DFT results

At the GGA-PBEsol level, monoclinic Cs2OsO2F4 (C2/m) (ε_[001] = +1.2%, uniaxial) shows a V/N of 18.7 Å³ per atom.
According to rVV10, trigonal TiW3S6Te2 (P3m1) has a V/N of 20.7 Å³ per atom.
According to HSE, monoclinic SnCSi3 (Cm) has a V/N of 17.8 Å³ per atom.
According to GGA-PBEsol, orthorhombic Ir2CuZn4 (Cmmm) has a V/N of 14.3 Å³ per atom.
At the PET-MAD-S 1.6 (machine-learned potential) level, monoclinic TlAsF4 (C2) shows a V/N of 18.7 Å³ per atom.
At the GAM level, B1 barium monoselenide shows a V/N of 38.6 Å³ per atom. Measurements on it find a volume of 35.94 Å³/atom (diffraction).
At the GGA-PBEsol level, cubic KNa2P (Fm-3m) shows a V/N of 22.9 Å³ per atom.
According to SG4, tetragonal CsRbNa2S2 (P4mm) has a V/N of 28.6 Å³ per atom.